Calculated properties

## Mg4SnN4 (P-43m)
DFT (PBE) results
remark: doubtful: the gap is so narrow that the bands may be inverted
hole mass (harmonic mean over directions): 2.200 m_e

## orthorhombic ZrMoSi4 (Cmme)
optB88-vdW results
volume: 15.5 Å³ per atom

## orthorhombic HfZrTi2O8 (Pmm2), +3.6% uniaxial deformation along [001]
MACE-MPA-0+D3(BJ) (machine-learned potential) results
remark: without LO-TO splitting
top optical phonon: 648 cm⁻¹

## CsCl-type ruthenium aluminide
DFT (PBE) results
energy of formation: -0.65 eV per atom
experiment: formation enthalpy = -109 kJ/mol (calorimetry)